Simulation summary

Formula	Space group	Theory	Remark	Result	measured
NiInAlBr6	P-1	r2SCAN+U	the magnetic order is undecided	largest atomic moment 1.63 μB; magnetisation 0.08 T; lead of parallel spins over the best other order 0.0 meV per magnetic atom	-
cubic Sr32RhSn15	Im-3m	r2SCAN	the magnetic order is undecided	largest atomic moment 0.11 μB; magnetisation 0.01 T; size of the spin polarisation at Fermi level 90 %	-
trigonal CsPd15S2	P-3	r2SCAN	the magnetic order is undecided	largest atomic moment 0.37 μB; magnetisation 0.09 T; size of the spin polarisation at Fermi level 21 %; lead of parallel spins over the best other order 0.0 meV per magnetic atom	-
orthorhombic Ba4Sr2Mg2MnZrMo2O18	Immm	r2SCAN+U	-	largest atomic moment 2.62 μB; magnetisation 0.00 T; lead of parallel spins over the best other order -3 meV per magnetic atom	-
monoclinic CaNiVO5	C2/c	r2SCAN+U	-	largest atomic moment 1.46 μB; magnetisation 0.00 T; size of the spin polarisation at Fermi level 0.00 %; lead of parallel spins over the best other order -7 meV per magnetic atom	-
tetragonal ScNbSi	I4/mmm	r2SCAN	-	largest atomic moment 0.19 μB; magnetisation 0.00 T; size of the spin polarisation at Fermi level 0.00 %; lead of parallel spins over the best other order -4.5 meV per magnetic atom	-
tetragonal NiPt	I4_1/amd	r2SCAN	-	largest atomic moment 0.91 μB; magnetisation 0.56 T; size of the spin polarisation at Fermi level 68 %; lead of parallel spins over the best other order 74 meV per magnetic atom	Ni0.5Pt0.5 (alloy, Fm-3m): ordered moment 0.28 μB (for Ni, magnetic diffuse neutron scattering); NiPt (disordered, Fm-3m): saturation moment per atom 0.25 μB (disordered, vibrating sample magnetometer)
hexagonal CsTiTa2S6	P-62m	r2SCAN	the magnetic order is undecided	largest atomic moment 0.61 μB; magnetisation 0.11 T; size of the spin polarisation at Fermi level 50 %; lead of parallel spins over the best other order 0.0 meV per magnetic atom	-
cubic MnFeCo2	Fm-3m	r2SCAN	-	largest atomic moment 3.15 μB; magnetisation 2.31 T; size of the spin polarisation at Fermi level 21 %; lead of parallel spins over the best other order 244 meV per magnetic atom	-
tetragonal Ni6PdSi	P4/mmm	r2SCAN	-	largest atomic moment 0.71 μB; magnetisation 0.39 T; size of the spin polarisation at Fermi level 57 %; lead of parallel spins over the best other order 10 meV per magnetic atom	-
trigonal Sc2ZrGa	P-3m1	r2SCAN	the magnetic order is undecided	largest atomic moment 0.44 μB; magnetisation 0.12 T; size of the spin polarisation at Fermi level 56 %; lead of parallel spins over the best other order 0.0 meV per magnetic atom	-
MnTi2O4	Fd-3m	r2SCAN	-	largest atomic moment 3.86 μB; magnetisation 0.45 T; size of the spin polarisation at Fermi level 93 %; lead of parallel spins over the best other order 4 meV per magnetic atom	-
Sr21Gd2O24	P2/m	r2SCAN	the magnetic order is undecided	largest atomic moment 6.84 μB; magnetisation 0.20 T; lead of parallel spins over the best other order 0.0 meV per magnetic atom	-
cubic Rh2CuTe	Fm-3m	r2SCAN+rVV10	the magnetic order is undecided	largest atomic moment 0.37 μB; magnetisation 0.16 T; size of the spin polarisation at Fermi level 36 %; lead of parallel spins over the best other order 3 meV per magnetic atom	-
tetragonal Na2V3O8	P4bm	r2SCAN+U	the magnetic order is undecided	largest atomic moment 0.65 μB; magnetisation 0.06 T; lead of parallel spins over the best other order 0.0 meV per magnetic atom	-
tetragonal Ni3Cu	I4/mmm	r2SCAN	-	largest atomic moment 0.76 μB; magnetisation 0.53 T; size of the spin polarisation at Fermi level 63 %; lead of parallel spins over the best other order 56 meV per magnetic atom	-